In the lab, bulk CaSe (Fm-3m) shows a smallest direct gap of 4.9 eV. LDA predicts that the (001) surface of rock-salt CaSe [Fm-3m] (11.8 Å film) has a calculated smallest direct gap of 2.114 eV.
As measured, SiO2 (P42/mnm) has an optical gap of 8.75 eV (single crystal, 290 K, optical absorption threshold). PBE gives silicon(IV) oxide (SiO<sub>2</sub>) [Pna2<sub>1</sub>] a calculated smallest direct gap of 5.661 eV.
As measured, Y2O3 (cubic, Ia-3) has a band gap of 5.6 eV. HSE06@PBE predicts that yttrium sesquioxide (Y<sub>2</sub>O<sub>3</sub>) [R-3c] has a calculated smallest direct gap of 6.202 eV.
HSE06@PBE predicts that a (11-20)-oriented Ca<sub>3</sub>S<sub>2</sub>Se surface [P-6m2] (4.0 Å thick layer) has a calculated smallest direct gap of 3.741 eV.
HSE06 predicts that In2AlAs3 [Imm2] has a calculated smallest direct gap of 1.213 eV.
In the lab, bulk BeO (wurtzite, P63mc) shows a band gap of 10.6 eV. HSE06@PBE gives a (10-10)-oriented wurtzite beryllium monoxide surface [P6<sub>3</sub>mc] (11.7 Å thick layer) a calculated smallest direct gap of 7.400 eV.
r²SCAN predicts that the (11-20) surface of Ge4Si3C [R3m] (3.7 Å film) has a calculated smallest direct gap of 0.952 eV.
In experiments on bulk CdS (sphalerite, F-43m), the band gap is 2.42 eV (298 K). HSE06@PBE predicts that the (110) surface of zinc-blende CdS [F-43m] (8.4 Å film) has a calculated smallest direct gap of 2.490 eV.
Experiment gives bulk MgTe (F-43m) a band gap of 3.6 eV. PBE0@PBE gives a (110)-oriented NaCl-type magnesium telluride surface (4.2 Å thick layer) a calculated smallest direct gap of 2.954 eV.
HSE06@PBE gives a 2D slab of In<sub>2</sub>TeSe [Cm] (2-layer slab) a calculated smallest direct gap of 1.531 eV.
In experiments on bulk AlSb (F-43m), the smallest direct gap is 2.22 eV (300 K, optical). RPBE predicts that the (110) surface of AlSb [F-43m] (4.4 Å film) has a calculated smallest direct gap of 1.659 eV.
In the lab, bulk SnS2 (P-3m1) shows a smallest direct gap of 2.88 eV (optical measurement). r2SCAN+D3(BJ) predicts that a (110) slab of stannic sulfide (SnS<sub>2</sub>) [I-42d] (9.5 Å thick layer) has a calculated smallest direct gap of 1.742 eV.
PBE gives a (010)-oriented GeSiO<sub>4</sub> surface [Cmmm] (9.3 Å thick layer) a calculated smallest direct gap of 1.966 eV.
Experiment gives Zn0.75Mg0.25S (alloy, P63mc) a band gap of 3.95 eV (film, 300 K, optical transmission). PBE+D3(BJ) gives a (100)-oriented MgZn<sub>3</sub>S<sub>4</sub> surface [Pmn2<sub>1</sub>] (7.7 Å thick layer) a calculated smallest direct gap of 3.239 eV.
HSE06@PBE gives a (11-20)-oriented MgCdTe<sub>2</sub> surface [P3m1] (4.6 Å thick layer) a calculated smallest direct gap of 3.326 eV.
Measurements on AlN (F-43m) find a smallest direct gap of 5.93 eV (film, spectroscopic ellipsometry). LDA predicts that aluminium nitride (AlN) [P-6m2] has a calculated smallest direct gap of 2.067 eV.
PBE+D4 predicts that a 2D slab of In<sub>3</sub>Se<sub>2</sub>S [Cm] (2-layer slab) has a calculated smallest direct gap of 1.248 eV.
Experimentally, WSSe (alloy, P63/mmc) has an optical gap of 1.77 eV (1 layer, micro-photoluminescence peak). PBE+D3(BJ) gives WSSe [R3m] a calculated smallest direct gap of 1.810 eV.
LDA predicts that a (110)-oriented film of lithium iodide (LiI) (thickness: approx. 10 Å) has a calculated smallest direct gap of 3.442 eV.
PBE+D3 gives PbSiC<sub>2</sub> [R3m] a calculated smallest direct gap of 1.152 eV.
Experiment gives InSe (P-6m2) an optical gap of 1.9 eV (film, 2 layers, 300 K, photoluminescence). rSCAN predicts that a 2D slab of ε-indium(II) selenide (2-layer slab) has a calculated smallest direct gap of 1.499 eV.
PBE predicts that thortveitite-type scandium pyrosilicate has a calculated smallest direct gap of 4.555 eV.
PBE predicts that a (100)-oriented NaGeNO surface [Pca2<sub>1</sub>] (14.0 Å thick layer) has a calculated smallest direct gap of 2.352 eV.
r²SCAN predicts that CdHgS<sub>2</sub> [P3m1] has a calculated smallest direct gap of 0.521 eV.